Formula; Symmetry; System; Method; Calculated minimum vertical band gap [eV]; lab value
RbLaSe2; R-3m; (11-20) surface, 17.6 Å film; HSE06 hybrid DFT; 2.756; -
PbTe; P63/mmc, no. 194; (11-20)-oriented surface, 11.2 Å film; HSE06 hybrid DFT; 0.296; bulk PbTe (rocksalt, Fm-3m): smallest direct gap = 0.32 eV (300 K, direct)
KHgTlTe; F-43m, no. 216; -; GW (G₀W₀@r²SCAN); 1.813; -
CaAg2SnS4; I-42m, no. 121; (100)-oriented surface, 6.1 Å film; r2SCAN meta-GGA; 1.929; -
MgHN; Ama2, no. 40; (110)-oriented surface, 7.0 Å film; HISS; 3.976; -
ZrP2O6F2; P-3m1; -; HSE06+D3; 6.095; -
BaMgO2; P4/nmm, no. 129; (100)-oriented surface, 11.8 Å film; HSE06 hybrid DFT; 4.003; -
In2AlAs2Sb; I-4m2, no. 119; (100)-oriented surface, 10.8 Å film; r²SCAN+SOC; 0.902; -
CaS2O6; R3, no. 146; sheet, 2 layers; HISS; 8.236; -
PbSnO3; C2/m, no. 12; (100)-oriented surface, 12.6 Å film; HSE06 hybrid DFT; 3.184; bulk PbSnO3 (Fd-3m): band gap = 2.8 eV (powder, UV-vis diffuse reflectance)
Li2CaI4; C2/m; (110) surface, 17.3 Å film; GGA-PBEsol; 3.748; -
Na2BaSiSe4; I-42m; (100) surface, 11.1 Å film; HSE06 hybrid DFT; 3.095; -